orthorhombic Ga2NP [Pmn21] was studied in PBEsol, where its lattice constant a equals 3.481 Å, its length of lattice vector b equals 6.156 Å, its c equals 5.697 Å, its ρ equals 5.017 g cm⁻³, its average nearest-neighbour interatomic distance equals 2.055 Å and its average distance from P to its 4 nearest neighbors equals 2.296 Å.
Within PBE+D3(BJ), a 2D sheet of SnZnSe2 (two monolayers in the same orientation, selenium above zinc) is found to have a lattice constant a of 4.002 Å, an average nearest-neighbour interatomic distance of 2.564 Å, a geometric thickness (center to center of the outermost atoms) of 12.73 Å and a spacing d between monolayer centers in the bilayer of 7.855 Å.
hP12-WB2 was studied in PBEsol, where its lattice constant a equals 3.005 Å, its c equals 13.95 Å, its ρ equals 12.52 g cm⁻³, its average nearest-neighbour interatomic distance equals 1.935 Å and its average distance from W to its 10 nearest neighbors equals 2.337 Å. In the lab, WB2 (P63/mmc) shows a = 2.984, c = 13.886 Å (polycrystal, powder XRD). In the lab, WB2 (hexagonal) shows a density of 12.75 g/cm³.
Li2GaSb [Fm-3m] was studied in PBE, where its lattice constant a equals 6.750 Å, its ρ equals 4.435 g cm⁻³, its average nearest-neighbour interatomic distance equals 2.923 Å and its average distance from Ga to its 8 nearest neighbors equals 2.923 Å.
A 2D sheet of CdF2 (2L, θ = 180°, F atop Cd) was studied in PBE+D3(BJ), where its lattice constant a equals 3.579 Å, its average nearest-neighbour interatomic distance equals 2.283 Å, its geometric thickness (center to center of the outermost atoms) equals 5.830 Å and its spacing d between monolayer centers in the bilayer equals 3.870 Å.
A sheet of WS2 (two layers, parallel, S over W) was studied in rev-vdW-DF2, where its lattice constant a equals 3.171 Å, its average nearest-neighbour interatomic distance equals 2.417 Å, its geometric thickness (center to center of the outermost atoms) equals 9.374 Å and its spacing d between monolayer centers in the bilayer equals 6.220 Å.
trigonal Zn2SeTe [P3m1] was studied in PBE, where its lattice constant a equals 4.201 Å, its c equals 6.900 Å, its ρ equals 5.310 g cm⁻³, its average nearest-neighbour interatomic distance equals 2.532 Å and its average distance from Se to its 4 nearest neighbors equals 2.527 Å.
Within r2SCAN, orthorhombic K2AgAs [Cmcm] is found to have a lattice constant a of 9.995 Å, a length of lattice vector b of 7.915 Å, a c of 6.015 Å, a ρ of 3.643 g cm⁻³, an average nearest-neighbour interatomic distance of 2.977 Å and an average distance from As to its 2 nearest neighbors of 2.540 Å.
Within PBE+D3(BJ), a 2D sheet of InGaS2 (bilayer, 0° twist, S atop S) is found to have a lattice constant a of 3.724 Å, an average nearest-neighbour interatomic distance of 2.445 Å, a geometric thickness (center to center of the outermost atoms) of 13.52 Å and a spacing d between monolayer centers in the bilayer of 8.570 Å.
A 2D sheet of BiSbSe2Te (2L, θ = 180°, Se atop Sb) was studied in PBE+D3(BJ), where its lattice constant a equals 4.141 Å, its average nearest-neighbour interatomic distance equals 2.897 Å, its geometric thickness (center to center of the outermost atoms) equals 17.06 Å and its spacing d between monolayer centers in the bilayer equals 9.824 Å.
A 2D sheet of Al2SeS (parallel-stacked bilayer with Se in the hollow position) was studied in PBE+D3(BJ), where its lattice constant a equals 3.637 Å, its average nearest-neighbour interatomic distance equals 2.383 Å, its geometric thickness (center to center of the outermost atoms) equals 12.82 Å and its spacing d between monolayer centers in the bilayer equals 8.001 Å.
ZrTi2PdSi4 [Pm] was studied in PBEsol, where its lattice constant a equals 5.065 Å, its length of lattice vector b equals 3.715 Å, its c equals 6.486 Å, its ρ equals 5.526 g cm⁻³, its average nearest-neighbour interatomic distance equals 2.494 Å and its β angle of the conventional unit cell equals 92.41 °.